Simulation summary

Q: What does r2SCAN+rVV10 give for Zn3(AsO4)2 (#64)?
A: The volume is 11 Å³/atom.
When Zn3(AsO4)2 (P21/c) is measured, the volume is 11.87 Å³/atom (diffraction).

Q: What does r2SCAN+rVV10 give for Cu3In2Sb4 (C2/m)?
A: The magnetic moment is 0.0 μB/atom.

Task: estimate the DFT-r2SCAN result for Ta3Be12C10 (P4/mmm).
Answer: volume 8 Å³/atom

Task: estimate the DFT-r2SCAN result for SiO2 (#122).
Answer: computed direct gap Eg^dir 6.58 eV
Experimentally, SiO2 (P42/mnm) has an optical gap of 8.75 eV (single crystal, 290 K, optical absorption threshold).

Q: What does PBEsol+DMFT at 600 K with a fixed double counting give for Ti3Mn2Si3 (#193) (double counting: fixed, bands: pbesol, kelvin: 600)?
A: The smaller of the magnetic-ion shares of the valence and conduction band edge states in DMFT, taken as 0 when no gap exists or a wide band sets it is 0.00 %.

Task: estimate the DFT-r2SCAN result for TiFe2 (#194).
Answer: magnetic moment 1.1 μB/atom

Q: What does r2SCAN+rVV10 give for Co3Ag3Sb4 (#123)?
A: The theoretical density is 8.70 g/cc, the formation energy with respect to competing phases is 346 meV/atom, the cohesive energy (E_coh) is 3.30 eV/atom and the DOS at EF is 0.53 per eV per atom.

Task: estimate the DFT-r2SCAN result for Ca3Zr4As3 (#139).
Answer: magnetic moment 0.0 μB/atom

Q: What does DFT-r2SCAN give for Ba2GeO3 (#147)?
A: The magnetic moment is 0.0 μB/atom.

Task: estimate the DFT-r2SCAN result for Cu2HfO4 (#4).
Answer: theoretical density 8.10 g/cc, formation energy with respect to competing phases 46 meV/atom and cohesive energy (E_coh) 5.67 eV/atom

Task: estimate the r2SCAN+U result for Mg3Fe2PdO4(BO3)2 (Pbam).
Answer: volume 10 Å³/atom

Q: What does r2SCAN+U+rVV10 give for Hg2MnF6 (#14)?
A: The computed band gap is 0.2 eV.